monoclinic Mg2HgTe3 (space group Cc, no. 9) by DFT-r2SCAN -> electronic permittivity by r2SCAN 6.61
tetragonal ZrCo4Ga3 (space group P4/mmm, no. 123) by DFT-r2SCAN -> formation energy -0.29 eV per atom
monoclinic MgInF5 (space group C2/c, no. 15) by DFT-r2SCAN -> density 4.25 g/cm³, energy above competing phases 21 meV/atom, cohesive energy 4.44 eV/atom
orthorhombic Cd2GeO4 (space group Pnma, no. 62) by DFT-HSE06 -> computed band gap 3.08 eV; vs experimental value: optical gap = 3.15 eV (taken as an indirect transition, at an unstated temperature, from photoelectrolysis spectra)
(10-11) rhombohedral Rh3AsSe7 surface (space group R3, no. 146) by r2SCAN+rVV10 -> surface energy 1.00 J/m²
orthorhombic Co3Pt5 (space group Cmmm, no. 65) by DFT-r2SCAN -> density 17.07 g/cm³, energy above competing phases 18 meV/atom, cohesive energy 5.46 eV/atom, states at Fermi level 0.62 per eV per atom
hexagonal V4GaC3 (space group P6_3/mmc, no. 194), dilute S impurity by DFT-r2SCAN -> heat of solution of S on C's site 1.15 eV, heat of solution of S on C's site at saturation 2.69 eV, change of volume by one atom of S on C's site 10.5 Å³
NbPd6Al (space group P4/mmm) by DFT-r2SCAN -> density 10.58 g/cm³, energy above competing phases 0 meV/atom, cohesive energy 4.88 eV/atom, states at Fermi level 0.20 per eV per atom
(110) tetragonal Ba3AlO5 surface (space group I4/mcm, no. 140) by r2SCAN+rVV10 -> surface energy 0.89 J/m²
aluminate sodalite Sr4Al6O12S by DFT-r2SCAN -> magnetic moment 0.00 μB per atom
tetragonal Cr8Rh (space group I4/mmm, no. 139), neutral vacant Cr site by DFT-r2SCAN -> change of the net moment by a vacancy 3.87 μB
triclinic ScAl7Ti8N16 (space group P-1, no. 2) by DFT-r2SCAN -> formation energy -1.61 eV per atom
wurtz-stannite Cu2MgSiS4 by DFT-HSE06 -> computed least direct gap 3.06 eV, density 3.37 g/cm³, energy above competing phases -26 meV/atom; vs experimental value: band gap = 3.2 eV (orthorhombic), density = 3.392 g/cm³ (orthorhombic, from X-ray cell)
alpha-GdB3O6 by PBEsol ΔSCF, scaled to measurement -> estimated energy of Ce³⁺'s lowest 4f-5d absorption 4.62 eV
monoclinic BaV3O8 (space group P2_1/m, no. 11) by r2SCAN+U -> swelling on filling with Li 1.4 %, mean voltage on filling with Li 2.19 V, energy above rivals once filled with Li 58 meV per atom, Li atoms taken up per formula unit 1, mean binding energy of Li in the voids 2.19 eV
Li2Au4In3 (space group C2/m) by DFT-r2SCAN -> volume 18.5 Å³ per atom